Computed values

BN (P-6m2, no. 187) by LDA (VWN) (remark: doubtful) → harmonic mean of the directional hole effective masses 0.890 m_e
TiMo (Pm-3m) by r²SCAN → DOS near E_F (about ±0.2 eV) 1.724 states/eV per atom, avg. Fermi velocity v_F 4.232 10⁵ m/s, directionally averaged bare plasma frequency 8.537 eV, ⟨ρλ⟩ (orientational average) 3.676 10⁻¹⁶ Ω m²
Bi2O2Se (I4/mmm, no. 139), +2.25% biaxial strain in the (001) plane by PBE (remark: doubtful: the gap is so narrow that the bands may be inverted) → harmonic mean of the directional hole effective masses 0.506 m_e; vs observed: unstrained Bi2O2Se (I4/mmm): hole mass = 0.3 m_e (single crystal, transverse, ARPES)
CoTe (P63/mmc) by PBEsol (remark: doubtful) → formation energy -0.11 eV per atom; vs observed: formation enthalpy = -37.6 kJ/mol, or -0.195 eV/atom (NiAs type, 298 K)
TaMo2 (I4/mmm) by PET-OMAD-S (machine-learned potential) → bulk modulus K 235 GPa
CdPbSe2 (P-4m2, no. 115) by PET-MAD-S 1.6 (machine-learned potential) → formation energy -0.56 eV per atom
Li4Zn3CdAs4 (P-43m, no. 215) by PET-OMAD-S (machine-learned potential) → bulk modulus K 56 GPa
SnPbTe2 (P4/mmm, no. 123) by PBEsol → atomic volume 32.1 A^3/atom